Calculated properties

According to HSE06@PBE, cadmium zinc selenide (Cd3ZnSe4) in P2_1 (under uniaxial strain of +1.5% in the [001] direction) has a calculated smallest direct gap of 1.540 eV.
At the revTPSS level, copper indium aluminum oxide (Cu4In3AlO8) in P2/m shows a calculated smallest direct gap of 0.592 eV.
According to GW (G₀W₀@PBE), Al2TeSe in R3m has a calculated smallest direct gap of 2.216 eV.
According to r2SCAN, HfZrGe2O8 in C222 has a calculated smallest direct gap of 3.717 eV.
According to HSE06@PBE, cesium aluminum oxide (CsAlO2) in Fd-3m ((001) in-plane biaxial strain of +2%) has a calculated smallest direct gap of 6.034 eV.
According to HSE06@PBE, gallium aluminum nitride (Ga3AlN4) in Cm ((100) in-plane biaxial strain of +3%, no out-of-plane cell relaxation) has a calculated smallest direct gap of 2.931 eV. Experiment gives Ga3AlN4 (alloy, P63mc) a band gap of 3.95 eV (film, 106 nm, 300 K, spectroscopic ellipsometry).
At the HSE06@PBE level, indium aluminum phosphide (InAl2P3) in I-4m2 (in the unit cell of InAl2As3) shows a calculated smallest direct gap of 2.291 eV.
According to GW (G₀W₀@PBE), GeSiO4 in Cmmm (in the unit cell of SnSiO4) has a calculated smallest direct gap of 2.426 eV.